PBEsol predicts that monoclinic CSi7 (Cm) has a unit-cell edge length a of 12.13 angstrom, a unit-cell edge length b of 3.628 angstrom, a lattice constant c of 6.343 angstrom, a theoretical density of 2.521 g/cm³, an average nearest-neighbor distance of 2.129 angstrom and a conventional unit-cell parameter β of 100.1 °.
AM05 gives trigonal KNa2Nb3O9 (P3m1) (remark: doubtful: it includes the strain energy of another functional's geometry) an E_f of -2.54 eV/atom.
r2SCAN gives rhombohedral Li2Zn2PAs (R3m) (+1.2% biaxial epitaxial strain on (0001), i.e. {111} referred to the cubic parent cell) a calculated largest eigenvalue gap in the neighborhood of the Fermi level of 1.354 eV and a calculated highest occupied to lowest unoccupied eigenvalue gap of 1.354 eV.
rev-vdW-DF2 gives a Zr_Ti center in beta-titanium(III) chloride (1/6 substitution) an energy of substitution of -0.60 eV.
SevenNet-l3i5 (machine-learned potential) predicts that hexagonal YNi3Rh2 (P6/mmm) (remark: doubtful: the cell and its end members may not have kept one structure) has a ΔE_mix vs. P6/mmm YNi5 and P6/mmm YRh5 of 35.97 meV/atom.
PBEsol gives orthorhombic Al2SiO5 (Cmcm) an incompressibility of 222 GPa. Experimentally, Al2SiO5 (sillimanite, Pnma) has a bulk modulus of 164 GPa (298 K).
r2SCAN gives monoclinic Hf6ZrTiC2N6 (Pm) (remark: doubtful: it includes the strain energy of another functional's geometry) a ΔE_mix vs. R3m Hf3ZrCN3 and R3m Hf3TiCN3 of 5.324 meV/atom.
HSEsol predicts that a sheet of BiSbSeTe2 (R3m) (2 layers) (remark: doubtful) has an IP of 5.80 eV.
PBE gives monoclinic SnHfGeSiO8 (P2) a shear sound speed (polycrystalline) of 3.708 km s⁻¹ and a θD from the mean sound velocity of 563.0 K.
LDA gives hexagonal lutetium(III) oxide a calculated energy band gap of 3.82 eV. Experimentally, Lu2O3 (Ia-3) has a band gap of 5.5 eV (optical edge).
RPBE gives tetragonal SrAl4 (I4/mmm) a D(E) averaged from about 0.4 eV below to about 0.4 eV above EF of 0.286 states/eV per atom.
PBE predicts that orthorhombic PbTiO3 (lead titanium oxide) (Amm2) has a unit-cell edge length a of 3.904 angstrom, a theoretical density of 7.696 g/cm³, an average nearest-neighbor distance of 1.980 angstrom and an average distance from Pb to its 12 nearest neighbors of 2.873 angstrom. Experimentally, PbTiO3 (macedonite, tetragonal, P4mm) has a density of 7.82 g/cm³ (natural mineral).
PBE gives orthorhombic Fe5CoPt2Ni2 (Pmm2) a D(E) averaged from about 0.4 eV below to about 0.4 eV above EF of 0.863 states/eV per atom, an electron spin polarization in an energy window around EF of -43.81 % and a largest on-site spin moment of 2.834 μB.
PBE predicts that the (010) face of monoclinic CdBiO2Br (P2_1/m) (d_slab = 8.4 Å) has an IP of 6.28 eV.
r2SCAN gives tetragonal Al4PAs2Sb (P-42m) a stiffness matrix element C33 of 111.9 GPa, a stiffness matrix element C44 of 54.58 GPa, an ω_max(Γ) of the simulation cell of 399.4 cm-1, a Poisson's ratio νH in the Hill approximation of 0.255, a hardness (Vickers, empirical estimate) of 6.417 GPa and a longitudinal wave speed cL in a polycrystal of 6.007 km s⁻¹.
LDA predicts that the (11-20) face of trigonal MgCdZn2O4 (P3m1) (d_slab = 8.2 Å) has an average nearest-neighbor distance of 1.933 angstrom, a separation of the film's two opposite outermost atomic planes of 7.225 angstrom and a minimum interatomic distance of 1.831 angstrom.
r2SCAN gives monoclinic GeSi2O6 (C2) a unit-cell edge length a of 8.645 angstrom, a unit-cell edge length b of 4.898 angstrom and a lattice constant c of 5.488 angstrom.
LDA gives a film, in (0001) orientation, of LiNbO3 (LN) (~9 Å thick) an IP of 7.02 eV.
PBEsol gives the (100) face of tetragonal FeCoNi (I4mm) (d_slab = 3.7 Å) a magnetization M of 1.75 μ_B/atom.
AM05 predicts that the (010) face of monoclinic Cd3SSeTe (Cm) (d_slab = 6.5 Å) has an IP of 5.54 eV.
PBE gives a C_i^{×} center in γ-molybdenum monocarbide (supercell size: 36 atoms, chemical potential limit: C-rich) a ΔEf of 3.55 eV.
PBE predicts that the (010) surface of orthorhombic ZnSb (Pbca) (11.7 Å film) has an average nearest-neighbor distance of 2.648 angstrom, a separation of the film's two opposite outermost atomic planes of 9.777 angstrom and a minimum interatomic distance of 2.604 angstrom.
PBE predicts that triclinic MgZnSnGeN4 (P1) has a theoretical density of 5.382 g/cm³, an average nearest-neighbor distance of 1.976 angstrom, a unit-cell edge length a of 5.394 angstrom, a unit-cell edge length b of 5.716 angstrom, a lattice constant c of 6.746 angstrom and an average distance from Zn to its 4 nearest neighbors of 2.085 angstrom.
r2SCAN gives the (110) face of hieratite (potassium silicofluoride) (d_slab = 8.8 Å) (remark: doubtful: it includes the strain energy of another functional's geometry) a surface energy γ of 0.22 J/m^2.